Computed values

Compound	Space group	System	measured	Method	Remark	Result
hexagonal TaVSi4	P6_222	-	-	PET-OMat-S (machine-learned potential)	-	mean atomic volume 13.8 Å^3/atom
AuNiSe2	Amm2	at 6 GPa	-	DFT-PBE	doubtful: it relaxed to a cell whose proportions differ from the given one's by over 8%	mean density of states in a window of roughly ±0.4 eV centred on EF 0.717 states/eV per atom
Te	Pm-3m	+1% biaxial strain in the (001) plane	unstrained Te (P3221): volume = 33.77 Å³/atom (diffraction)	DFT (LDA)	-	mean atomic volume 31.4 Å^3/atom
tetragonal HfWC2	P4/mmm	using the HfNbC2 cell parameters	-	DFT-PBE	-	Debye temperature derived from elastic moduli 518.9 K
triclinic FeZn4O5	P1	-	-	PBE+U	-	cell length a 3.302 Å; lattice constant b 3.302 Å; unit cell dimension c 26.62 Å
Al2GaP2As	P3m1	-	-	LDA (VWN)	-	theoretical smallest direct gap 1.343 eV
rhombohedral Ge2STe	R3m	(10-10) plane strained biaxially by +0.5%	-	DFT-PBE	-	mean atomic volume 25.0 Å^3/atom
tetragonal In2SbAs	P-4m2	+3% [001] uniaxial strain	-	DFT-PBE	-	strain energy per atom 3.707 meV atom⁻¹; axial stress under uniaxial loading (tensile positive) 1.238 GPa